Calculated properties

Q: What does r2SCAN+D4 give for MgLuCu2 [P4/mmm]?
A: The V/N is 17.1 A^3/atom.

Q: What does r2SCAN-L give for ordered Ba0.25Ca0.75O [Cmmm, No. 65] (pressurized to 1.5 GPa)?
A: The V/N is 15.4 A^3/atom.

Q: What does DFT-PBEsol give for Mg4Se5Sn3Te2 [R3m, No. 160]?
A: The V/N is 24.5 A^3/atom.

Q: What does hybrid DFT (HSE06) give for Al2BaO6Ti [R-3, No. 148]?
A: The V/N is 13.4 A^3/atom.

Q: What does DFT (r2SCAN) give for H-phase AlCTi2 ((10-10) biaxial strain, ε = +4.5%)?
A: The V/N is 14.9 A^3/atom.

Q: What does MS2 give for SiGe [I-4]?
A: The V/N is 21.4 A^3/atom.

Q: What does DFT-PBEsol give for Pt3Ag5 [Cmmm]?
A: The V/N is 15.9 A^3/atom.

Task: estimate the DFT-PBEsol result for YInPb2O7 [Imma].
Answer: V/N 13.5 A^3/atom

Task: estimate the DFT-PBEsol result for Ga2Ni3Sc [P6_3/mmc, No. 194] (-2% uniaxial strain parallel to [0001]).
Answer: V/N 13.1 A^3/atom

Task: estimate the vdW-DF3-opt1 result for ordered CdSe0.5Te0.5 [P4/nmm, No. 129].
Answer: V/N 25.0 A^3/atom

Experiment gives unstrained TaC (Fm-3m) a volume of 11.04 Å³/atom (diffraction).
Q: What does DFT (r2SCAN) give for rock-salt TaC [Fm-3m] (-0.8% biaxial strain in the (001) plane)?
A: The V/N is 11.0 A^3/atom.

Q: What does DFT-PBEsol give for ordered Ge0.125Si0.875 [Cm, No. 8] ((010) biaxial strain, ε = -1.6%)?
A: The V/N is 20.0 A^3/atom.